When PdReSe4 (P3m1) (pressurized to 1.5 GPa) is calculated with rev-vdW-DF2, the calculated VBM–CBM gap is 0.00 eV.

We ran rev-vdW-DF2 on hafnium titanate (Pmmm) (uniaxially strained by -3.6% along [100]) and found that its calculated lowest direct bandgap is 1.915 eV.

We ran PBEsol on HfNbCrN3 (P3m1) (uniaxially strained by +2% along [0001]) and found that its density of states N(E) averaged over approximately EF ± 0.2 eV is 0.348 states/eV per atom, its DOS spin polarization near EF is -6.23 %, its maximum atom-resolved spin moment is 1.968 Bohr magnetons, its strain energy Es is 3.590 meV atom⁻¹ and its applied uniaxial stress (σ > 0 for tension) is 6.025 GPa.

We ran r2SCAN on HfTa2W2C5 (Imm2) and found that its volume is 11.0 Å3/atom.

When Si3CO8 (Cmmm) is calculated with PBE, the orientationally averaged effective hole mass (harmonic average) is 1.398 mₑ.

We ran SevenNet-l3i5 (machine-learned potential) on Zr2TaNb2N5 (Imm2) (remark: without LO-TO splitting) and found that its ω_max(Γ) is 522 1/cm.

In experiments on GaN (zincblende, F-43m) at ambient pressure, the band gap is 3.3 eV (0 K, direct). When zinc-blende gallium(III) nitride (pressurized to 6 GPa) is calculated with HSE06@PBE, the calculated lowest direct bandgap is 3.263 eV.

We ran PW91 on Au3Ag3Sn2 (Pmm2) (remark: doubtful: it includes the strain energy of another functional's geometry) and found that its E_form is -0.01 eV/atom.

We ran PBE+D3(BJ) on Ga2Al3As4Bi (R3m) and found that its density of states N(E) averaged over approximately EF ± 0.2 eV is 0.046 states/eV per atom.

Experimentally, InAs (F-43m) has a volume of 27.79 Å³/atom (diffraction). We ran PBEsol on zinc-blende indium(III) arsenide and found that its volume is 28.8 Å3/atom.

In the lab, Ca2ZnN2 (I4/mmm) shows a volume of 16.26 Å³/atom (diffraction). We ran PBE+D3(BJ) on Ca2ZnN2 (I4/mmm) and found that its volume is 15.8 Å3/atom.

As measured, Nb2O5 (α) has an electron mass of 4 m_e (oxygen-deficient, n-type, Seebeck effect). We ran PBE+D3(BJ) on niobia (P2_1/m) (uniaxially strained by -1.2% along [100]) (remark: doubtful) and found that its electron effective mass is 1.04 mₑ.

When NaLiIr2O4 (P2/m) (biaxially strained by +2.4% in the (010) plane) is calculated with SevenNet-0 (machine-learned potential), the strain energy Es is 3.897 meV atom⁻¹ and the ⟨σ∥⟩ (tension positive) is 2.127 GPa.

We ran r2SCAN on MoSn2 (P6_222) and found that its E_form is 0.22 eV/atom.

We ran PBE on AlBi2FeO6 (R3) (with the lattice vectors of ScBi2FeO6) and found that its net magnetic moment μ is 0.50 μB/atom.

We ran rev-vdW-DF2 on TiCrB (P-62m) and found that its density of states N(E) averaged over approximately EF ± 0.2 eV is 0.814 states/eV per atom, its DOS spin polarization near EF is 45.57 % and its maximum atom-resolved spin moment is 0.790 Bohr magnetons.

When ScIn2GaO6 (R3) is calculated with PBEsol (remark: doubtful), the orientationally averaged effective hole mass (harmonic average) is 1.624 mₑ.

We ran PBEsol on lead difluoride (P4_12_12) (remark: doubtful) and found that its unit-cell parameter c is 8.036 angstrom.

We ran MACE-MPA-0 (machine-learned potential) on rhombohedral BiFeO3 (R3c) (+2% biaxial strain in the (0001) plane) and found that its strain energy Es is 9.058 meV atom⁻¹ and its ⟨σ∥⟩ (tension positive) is 5.423 GPa.

When La3Cr5SnO14 (P321) is calculated with PBE+U, the E_form is -2.63 eV/atom.

When HfTiNbN3 (P-3m1) (uniaxially strained by -3% along [0001]) is calculated with r2SCAN, the volume is 10.5 Å3/atom.

When KLiTa2O6 (R3) (biaxially strained by +1.2% in the (0001) plane) is calculated with PBE, the electron effective mass is 0.67 mₑ.

In experiments on unstrained SiC (R3m), the volume is 10.33 Å³/atom (diffraction). We ran Tersoff (force field) on carborundum (Imm2) (biaxially strained by -3% in the (001) plane) (remark: doubtful: it relaxed to a cell whose proportions differ from the given one's by over 8%) and found that its volume is 10.2 Å3/atom.

We ran HSE06 on Ba3HfTi2O9 (Amm2) and found that its calculated lowest direct bandgap is 4.447 eV.

We ran PBE+U on dicopper oxide (Pn-3m) (uniaxially strained by -1.5% along [111]) and found that its strain energy Es is 0.122 meV atom⁻¹ and its applied uniaxial stress (σ > 0 for tension) is -0.184 GPa.

We ran SevenNet-0 (machine-learned potential) on KNaGa2O4 (P1) and found that its E_form is -1.75 eV/atom.

When RbYOTe (Pmm2) (-0.75% biaxial strain in the (001) plane) is calculated with PBEsol, the volume is 32.5 Å3/atom.

When Sc5N4P (I4/m) is calculated with PBE, the E_form is -1.64 eV/atom.

When Li2FeO3 (C2/m) (biaxially strained by +2% in the (001) plane) is calculated with PBEsol, the unit-cell edge length a is 4.960 angstrom, the unit-cell edge length b is 8.584 angstrom, the unit-cell parameter c is 4.924 angstrom, the density is 3.971 g cm⁻³, the mean nearest-neighbour (NN) spacing is 1.932 angstrom and the shortest bond length from Li to its first coordination sphere is 1.985 angstrom.

We ran PBE on D023 HfAl3 (I4/mmm) and found that its volume is 17.2 Å3/atom.

When Nb5MoC3P3 (P3m1) is calculated with PET-MAD-S 1.6 (machine-learned potential) (remark: without LO-TO splitting), the ω_max(Γ) is 638 1/cm.

We ran r2SCAN on GeCTe4 (C2) (remark: doubtful: it includes the strain energy of another functional's geometry) and found that its E_form is 0.52 eV/atom.